ZnAl2S4 (Fd-3m) by PBEsol -> volume 17.7 Å^3/atom; vs observed: volume = 17.88 Å³/atom (diffraction)
Mg3ZnSe4 (P-43m) by PBEsol -> lowest zone-centre optic mode frequency (negative when imaginary) 71.52 cm-1, average high-frequency dielectric constant 5.329, polarization-averaged long-wavelength refractive index 2.308, ne − no 0.000
cobalt hafnium vanadium silicide Co4HfVSi4 (Cmmm) by PBE -> volume 13.0 Å^3/atom
hafnium zirconium niobium oxide HfZr2NbO8 (Pmm2) by CHGNet 0.3.0 (machine-learned potential) (remark: without LO-TO splitting) -> ω_max(Γ) 577 cm-1